Simulation summary

With PBEsol, we obtain for CoNiAl2 (Pmc21) a unit-cell edge length a of 4.021 Å, a b lattice parameter of 4.925 Å, a cell parameter along the c axis of 4.786 Å, a mass density of 6.013 g/cc and a mean nearest-neighbour (NN) spacing of 2.417 Å.
With PBE, we obtain for Cu (Fm-3m) a unit-cell edge length a of 3.641 Å, a mass density of 8.747 g/cc, a mean nearest-neighbour (NN) spacing of 2.574 Å and a d_min(Cu–any atom) of 2.574 Å. Experiment gives it a = 3.61 Å (cubic) and a density of 8940 kg/m³, or 8.94 g/cm³ (annealed).
With PBE, we obtain for TmMnAl3 (Pnma) a unit-cell edge length a of 8.338 Å, a b lattice parameter of 3.975 Å and a cell parameter along the c axis of 10.85 Å.
Calculations on TiWCN (R3m) (pressurized to 6 GPa) with r2SCAN yield a unit-cell edge length a of 3.028 Å, a cell parameter along the c axis of 14.98 Å, a mass density of 10.79 g/cc, a mean nearest-neighbour (NN) spacing of 2.116 Å, a shortest C nearest-neighbour distance of 2.079 Å and a d_max from C to its first coordination shell of 2.116 Å.
Calculations on CdHgS2 (P3m1) with PBE yield a unit-cell edge length a of 4.219 Å, a cell parameter along the c axis of 6.866 Å, a mass density of 5.916 g/cc and a mean nearest-neighbour (NN) spacing of 2.576 Å.
Calculations on a 2D slab of Zr2Se3S3 with LDA yield a unit-cell edge length a of 3.653 Å, a b lattice parameter of 5.192 Å, a mean nearest-neighbour (NN) spacing of 2.405 Å, a height difference Δz between the highest and lowest atoms of 6.199 Å, a shortest Se nearest-neighbour distance of 2.251 Å and a d_max from Se to its first coordination shell of 2.777 Å.
With PBEsol, we obtain for Ga2AlN3 (Cm) (uniaxial strain ε = -1.5% along [100]) a unit-cell edge length a of 11.45 Å, a b lattice parameter of 3.168 Å, a cell parameter along the c axis of 7.526 Å, a mass density of 5.254 g/cc, a mean nearest-neighbour (NN) spacing of 1.910 Å and a shortest Ga nearest-neighbour distance of 1.928 Å.
Calculations on Sr2HfTiO6 (Pmm2) with PBEsol yield a unit-cell edge length a of 4.013 Å, a b lattice parameter of 7.932 Å, a cell parameter along the c axis of 4.073 Å, a mass density of 6.373 g/cc and a mean nearest-neighbour (NN) spacing of 2.081 Å.
With rev-vdW-DF2, we obtain for SbBP2 (P3m1) (pressurized to 4.5 GPa) a unit-cell edge length a of 3.317 Å, a cell parameter along the c axis of 22.44 Å, a mass density of 4.532 g/cc, a mean nearest-neighbour (NN) spacing of 2.196 Å, a shortest P nearest-neighbour distance of 1.915 Å and a d_max from P to its first coordination shell of 2.573 Å.
With PBEsol, we obtain for Cd6P3As (R-3m) a unit-cell edge length a of 8.824 Å, a cell parameter along the c axis of 10.49 Å, a mass density of 5.932 g/cc and a mean nearest-neighbour (NN) spacing of 2.655 Å.
Calculations on RuNbO4 (Cmmm) (uniaxial strain ε = +3.6% along [100]) with LDA yield a unit-cell edge length a of 6.676 Å, a b lattice parameter of 6.624 Å, a cell parameter along the c axis of 2.964 Å, a mass density of 6.536 g/cc, a mean nearest-neighbour (NN) spacing of 1.988 Å and a shortest Ru nearest-neighbour distance of 1.982 Å.
Calculations on cubic perovskite SrHfO3 with PBE yield a unit-cell edge length a of 4.139 Å, a mass density of 7.358 g/cc, a mean nearest-neighbour (NN) spacing of 2.241 Å, a shortest O nearest-neighbour distance of 2.069 Å and a d_max from O to its first coordination shell of 2.069 Å. Experiment gives it a = 4.08 Å (perovskite, cubic perovskite cell). Experiment gives SrHfO3 (perovskite) a density of 7.74 g/cm³ (from unit-cell volume).
Calculations on Mg2CdZnSe4 (Pm) (uniaxial strain ε = -2% along [100]) with PBE yield a unit-cell edge length a of 6.774 Å, a b lattice parameter of 4.253 Å, a cell parameter along the c axis of 7.369 Å, a mass density of 4.242 g/cc, a mean nearest-neighbour (NN) spacing of 2.543 Å and a shortest Se nearest-neighbour distance of 2.471 Å.
Calculations on FePtNi6 (P4/mmm) (-1.5% biaxial strain in the (001) plane) with PBEsol yield a unit-cell edge length a of 3.498 Å, a cell parameter along the c axis of 7.185 Å, a mass density of 11.39 g/cc, a mean nearest-neighbour (NN) spacing of 2.457 Å, a shortest Ni nearest-neighbour distance of 2.452 Å and a d_max from Ni to its first coordination shell of 2.563 Å.
Calculations on rhombohedral BaTiO3 (R3m) (+2% uniaxial strain along [0001]) with PBE yield a unit-cell edge length a of 5.740 Å, a cell parameter along the c axis of 7.239 Å, a mass density of 5.625 g/cc, a mean nearest-neighbour (NN) spacing of 2.053 Å, a shortest O nearest-neighbour distance of 1.863 Å and a d_max from O to its first coordination shell of 1.863 Å. As measured, unstrained BaTiO3 (P4mm) has a density of 5.9 g/cm³. As measured, unstrained BaTiO3 (R3m) has a = 5.655, c = 6.955 Å (diffraction).
With PBE, we obtain for SmFeSn (Pnma) a unit-cell edge length a of 7.569 Å, a b lattice parameter of 4.666 Å and a cell parameter along the c axis of 7.537 Å.